rock-salt SrO (Fm-3m), +3% biaxial strain in the (110) plane, other dimensions held | PBEsol | computed minimum direct energy gap 3.307 eV; vs measured: SrO (Fm-3m): smallest direct gap 5.79 eV (at X, at an unstated temperature, by optical measurements, on a single crystal)
C₁₂H₆N₂O₂S₂ (P2₁/c), under 4 GPa pressure | r2SCAN0 | computed minimum direct energy gap 2.231 eV
BaO₆PbSn₂ (Pmm2), biaxial ε_∥ = -4.5%, (010) plane | r2SCAN | computed minimum direct energy gap 3.186 eV
scheelite-type lutetium orthovanadate, +0.75% shear deformation between [001] and [100] | HSE06 | computed minimum direct energy gap 4.137 eV; vs measured: unstrained LuVO4 (I41/amd): band gap 3.8 eV (single crystal)
IrN₂ (iridium pernitride) (P2₁/c), uniaxially strained by +0.5% along [010] | r2SCAN | computed minimum direct energy gap 1.033 eV
AuCClSe (Cmcm), biaxial ε_∥ = -0.5%, (010) plane | HSE06+D3 | computed minimum direct energy gap 3.063 eV | hole eff. mass (directional harmonic avg.) 1.150 m₀
Ga₂In₂PSb₃ (P3m1), under 4 GPa pressure | r2SCAN0 (remark: doubtful) | computed minimum direct energy gap 0.550 eV
GaIn₆Sb₇ (R3) | r2SCAN0 | computed minimum direct energy gap 1.109 eV
Cs3AuGe4 (Pmmn), -1.5% uniaxial strain along [010] | PBEsol | computed minimum direct energy gap 0.981 eV
MgAu2F12 (P-4m2), at 0.5 GPa | B3LYP | computed minimum direct energy gap 3.526 eV
PbS (lead sulphide) (Cmcm) | rev-vdW-DF2 | computed minimum direct energy gap 1.105 eV; vs measured: PbS (rocksalt, Fm-3m): smallest direct gap 0.41 eV (300 K)
F₄HLi₅ (R3̄m), biaxial ε_∥ = +3%, (0001) plane | DD-RSH-CAM (remark: doubtful: the k-mesh, or the interpolation on it, may be too coarse) | computed minimum direct energy gap 9.642 eV
SbScTe₃ (Cmc2₁) | GW (G0W0@HSE06) | computed minimum direct energy gap 1.676 eV
Ag₂AlGaSe₄ (I4̄), biaxial ε_∥ = +1.6%, (001) plane | r2SCAN | computed minimum direct energy gap 1.270 eV
PbC2O4 (C2/c), +1.6% biaxial strain in the (010) plane | sX-LDA | computed minimum direct energy gap 4.207 eV
Ba₂BrGaO₃ (P4/nmm), under 6 GPa pressure | GLLB-SC | computed minimum direct energy gap 4.230 eV
Al₂BiLaO₆ (P4/mmm) | TASK | computed minimum direct energy gap 4.381 eV
MgAg2SiTe4 (I-42m), -0.5% uniaxial strain along [110] | LDA | computed minimum direct energy gap 0.521 eV
SrTe₃ (P4̄2₁m) | B1WC | computed minimum direct energy gap 1.706 eV
Gd2S3-type scandium(III) oxide | PBEsol | computed minimum direct energy gap 2.269 eV; vs measured: Sc2O3 (cubic, Ia-3): band gap 6.0 eV
Cl₂IInLi₂ (I4̄2m) | HSE06 | computed minimum direct energy gap 3.495 eV | hole eff. mass (directional harmonic avg.) 1.228 m₀
CsI₂KO₆ (Pm), biaxial ε_∥ = +0.75%, (001) plane | HSE06 | computed minimum direct energy gap 4.291 eV | E(ε) − E(0) 0.124 meV atom⁻¹ | average of the two in-plane principal stresses (tension taken as positive) 0.360 GPa
C₁₈H₁₀Cl₂O₂S₂ (P1̄) | r2SCANh | computed minimum direct energy gap 1.973 eV; vs measured: optical gap 2.08 eV (295 K, optical spectroscopy)
ClI₃Sn (P6₃mc) | LDA | computed minimum direct energy gap 1.463 eV
V₂S₅ (divanadium pentasulfide) (Pmmn) | HISS | computed minimum direct energy gap 1.894 eV | hole eff. mass (directional harmonic avg.) 0.927 m₀
C₁₀H₆S₂ (P1̄) | HSE06+D3 | computed minimum direct energy gap 3.333 eV
NaZrPO5 (C2/c) | revTPSS | computed minimum direct energy gap 4.350 eV
hexagonal lanthanum oxysulfide, uniaxially strained by -2% along [11̄00] | HSE06 | computed minimum direct energy gap 4.330 eV
Li3PO4 (Pnma), +3% biaxial strain in the (010) plane | r2SCAN | computed minimum direct energy gap 6.408 eV; vs measured: unstrained Li3PO4 (Pnma): optical gap 8.37 eV (single crystal, 78 K, optical absorption edge at K = 100 cm-1)
C₁₁H₁₅CuCl₂N₂O₂ (P1), under 2 GPa pressure | HSE06+D3(BJ) | computed minimum direct energy gap 1.529 eV | hole eff. mass (directional harmonic avg.) 3.339 m₀
C₄N₄O₄Sn (P2₁/c) | r2SCAN+D3(BJ) | computed minimum direct energy gap 4.569 eV
O₈Sb₂Sr₃ (R3̄m) | HSE06 | computed minimum direct energy gap 4.514 eV